Calculated properties

Calculations on SrCaRhSi (#160) with r2SCAN+rVV10 yield a volume of 29.2 Å³/atom.
With r2SCAN, we obtain for TeSeO4 (#9) a volume of 15.7 Å³/atom. Measurements on TeSeO4 (P1) find a volume of 15.14 Å³/atom (diffraction).
Calculations on a random alloy of V1.25Ru0.75O5 (Pmmn) with r2SCAN+rVV10 yield a volume of 12.0 Å³/atom.
Calculations on a configurationally random alloy of BeS0.246Se0.754 (#216) with r2SCAN yield a volume of 16.5 Å³/atom.
With r2SCAN+rVV10, we obtain for Ca2LaCu2Ge2 (#166) a volume of 25.2 Å³/atom.
With r2SCAN, we obtain for a configurationally random alloy of Cu0.75Ag2.25PSe4 (#31) a volume of 23.4 Å³/atom.
Calculations on a random alloy of Nb1.875Bi0.125O5 (C2/c) with r2SCAN yield a volume of 12.2 Å³/atom.
With r2SCAN, we obtain for Mg3HgS4 (Pmn21) a volume of 23.5 Å³/atom.
With r2SCAN, we obtain for a configurationally random alloy of Ga1.9Al0.1Se3 (#9) a volume of 25.2 Å³/atom.
With r2SCAN, we obtain for Ba5Ru2O10 (#194) a volume of 16.2 Å³/atom. In the lab, it shows a volume of 16.32 Å³/atom (293 K, diffraction).
Calculations on cubic CeO2 with r2SCAN yield a volume of 13.4 Å³/atom. Experiment gives it a volume of 13.18 Å³/atom (298 K, diffraction).
Calculations on a random alloy of Zn0.375Mg0.625GeP2 (I-42d) with r2SCAN yield a volume of 21.2 Å³/atom.